DFT results

Formula  Space group  System  Method  Remark  Result  experimental value
Pt3PdGe2Si2  Pm  +0.8% uniaxial strain along [100]  rev-vdW-DF2  -  calculated bandgap 0.0 eV  -
MnVSi2  P21  -  PBEsol  -  average DOS within approximately ±0.2 eV of the Fermi level 0.799 states/eV per atom; spin polarization near the Fermi level 2.24 %; highest spin magnetic moment among all atomic sites 0.692 μ_B  -
Cd3Se2Te  P3m1  +3% biaxial strain in the (0001) plane  r2SCAN  -  minimum optical phonon frequency ω_min at the Γ point (imaginary modes negative) 29.05 1/cm  -
KLiSe  P4/nmm  +1.6% [100] uniaxial strain  HSE06  -  calculated bandgap 3.6 eV  -
Co3Pd  Imm2  -  SevenNet-0 (machine-learned potential)  without LO-TO splitting  highest-frequency Γ mode without LO–TO splitting 257 1/cm  -
wurtzite ZnSe  P63mc  -  PBEsol  -  modulus of rigidity (Hill average) 28.18 GPa; E_VRH 73.87 GPa; stiffness matrix element C11 104.9 GPa; stiffness matrix element C12 49.81 GPa; stiffness matrix element C13 37.99 GPa  ZnSe (F-43m): shear modulus = 28.5 GPa (polycrystal), Young's modulus = 68.9 GPa (CVD material)
ScAlN2  R-3m  -  HSE06  -  calculated E_g^dir 3.927 eV  -
CsHgSbSe3  Cmc21  -  LDA  -  reciprocal of the direction-averaged inverse hole effective mass 0.444 m_0  -
HfZrO4  P21/m  -  r2SCAN  doubtful: it includes the strain energy of another functional's geometry  formation energy -3.8 eV atom⁻¹  -
cubic BaZrO3  -  +2.25% [001] uniaxial strain, lateral dimensions fixed  PBEsol  -  calculated bandgap 2.9 eV  unstrained BaZrO3 (cubic perovskite, Pm-3m): band gap = 4.76 eV (UV-visible transmittance)
Ge3Si  Cm  -3% equibiaxial strain in (001)  PET-MAD-S 1.6 (machine-learned potential)  -  strain energy per atom 17.82 meV per atom; mean in-plane stress σ_∥ (positive = tensile) -4.478 GPa  -
tetragonal BaTiO3  P4mm  -  GW (G₀W₀@LDA)  -  calculated bandgap 3.4 eV  band gap = 3.05 eV (ceramic, 298 K)
Li2In  Cmcm  -  PBE  -  unit cell dimension a 4.732 Å; lattice constant b 10.08 Å; c lattice constant 4.724 Å; mass density 3.793 g/cm3; mean nearest-neighbor separation 2.829 Å  -
CdZnSSe  Pmm2  under an applied pressure of 1.5 GPa  PBEsol  -  V/N 23 Å3/atom  -
HfMo5N6  P-6m2  -  PBEsol  -  average DOS within approximately ±0.4 eV of the Fermi level 0.624 states/eV per atom  -
GeSSe  P3m1  -  PBE+D3  -  V/N 22 Å3/atom  -
V2S5  Cmmm  under an applied pressure of 1.5 GPa  PBE  -  total magnetic moment per atom 0.1 μ_B/atom  -
HfNbTi2O8  C222  -  PBE  -  formation energy -3.0 eV atom⁻¹  -
BaSrTi2O6  Pm  under an applied pressure of 1.5 GPa  vdW-DF-C09  -  V/N 12 Å3/atom  -
PtCoO2 delafossite  -  +3% [0001] uniaxial strain  PBE  -  calculated bandgap 0.0 eV  unstrained PtCoO2 (delafossite 3R, R-3m): band gap = 0 eV (metallic, no gap)
InAlO3  Cm  -  PBE  -  CBM effective mass 0.26 m_0  -
alpha-NaVO3  -  +1% equibiaxial strain in (001)  r2SCANh  -  calculated bandgap 4.4 eV  unstrained NaVO3 (C2/c): band gap = 3.1 eV (powder, 295 K, diffuse reflectance)
VCo3GeSi3  R3  -  PBEsol  -  average DOS within approximately ±0.2 eV of the Fermi level 0.920 states/eV per atom  -
Mg2TiSn3O10  Cm  -  LDA  -  d_min(O–first shell) 1.827 Å; longest O–neighbour distance in the first coordination sphere 2.233 Å  -
4H-SiC  P63mc  -1.6% [0001] uniaxial strain  Tersoff (force field)  -  minimum optical phonon frequency ω_min at the Γ point (imaginary modes negative) 212.9 1/cm  -
Co6PdNi  Pm  -  LAK  doubtful: it includes the strain energy of another functional's geometry  formation energy 0.1 eV atom⁻¹  -
GdFeO3-type BiNiO3  -  (001)-plane biaxial strain: +3%, cell clamped out of plane  PBE  -  average DOS within approximately ±0.4 eV of the Fermi level 0.506 states/eV per atom  -
ZrCr3N4  Cmmm  -  PBEsol  not the ground state; doubtful  average DOS within approximately ±0.2 eV of the Fermi level 0.493 states/eV per atom; spin polarization near the Fermi level 39.83 %  -
PdNi3Si2  P-3m1  -  PBE  -  V/N 12 Å3/atom  -
B2NAs  P-4m2  +1% equibiaxial strain in (110)  r2SCAN  -  unit cell dimension a 2.999 Å; c lattice constant 4.322 Å; mass density 4.723 g/cm3; mean nearest-neighbor separation 1.793 Å; d_min(As–first shell) 1.986 Å; longest As–neighbour distance in the first coordination sphere 1.986 Å  -
MgZnCl4  Cmmm  -  PBE  without LO-TO splitting  highest-frequency Γ mode without LO–TO splitting 318 1/cm  -
Cd2ZnS3  P3m1  -  PBE  -  V/N 24 Å3/atom  -